First-principles data

Crystal; Space group; System; Theory; Result; experimental value
scheelite-type lutetium orthovanadate; I4_1/a; at 20 GPa; HSE06; V/N 10 Å3/atom; LuVO4 (I41/amd) at ambient pressure: volume = 12.80 Å³/atom (298 K, diffraction)
CuAu-ordered CuInS2; P-4m2; -; r2SCAN; electron band mass 0.08 m_e; CuInS2 (I-42d): electron mass = 0.16 m_e
AgCu2AsSe4; Pmn2_1; on the lattice of AgCu2AsS4; PBEsol; min. optical phonon freq. at Γ (imag. as negative) -55.12 cm-1; -
CsCuF5; Immm; -; HSE06; calculated bandgap 0.0 eV; -